Calculated properties

crystal, space group, method, result, experiment
ScVO4, Cmcm, DFT-HSE06, calculated minimum direct band gap 4.64 eV, "ScVO4 (I41/amd): optical gap 3.49 eV (77 K, lowest band of the luminescence excitation spectrum)"
STe2Zr(101) surface, "P2_1/m, #11", rev-vdW-DF2, electron work function 4.7 eV, -
CaSnSr(201) surface, "Pnma, #62", DFT-r2SCAN, surface formation energy 0.7 J m-2, -
Co2Si-type dinickel germanide, -, DFT-r2SCAN, "square root of the Fermi-surface average of v_F² 3.78 10⁵ m/s; ħω_p,a 4.23 eV; b-axis plasma frequency 4.27 eV; plasma frequency ωp along c 3.96 eV", -
CaN2Zr, "R-3m, #166", "the study of doping limits (r2SCAN, against HSE06's band edges)", "CBM energy minus n-type Fermi-level pinning energy -1.07 eV; p-type doping limit relative to the valence band maximum 0.55 eV; lower of the two doping limits, each measured into the gap from its band edge -1.07 eV", -
LuCuW2O8, P2/c, DFT-r2SCAN, volume 12 A^3/atom, volume 12.02 Å³/atom (diffraction)
FO3ScTe(100) surface, "P2_1/m, #11", DFT-r2SCAN, VBM depth below vacuum 7.0 eV, -
InNb8O32Pr7, "C2, #5", DFT-r2SCAN, density ρ 6.09 g cm⁻³; signed distance to the hull of all other phases (positive above) 18 meV per atom, -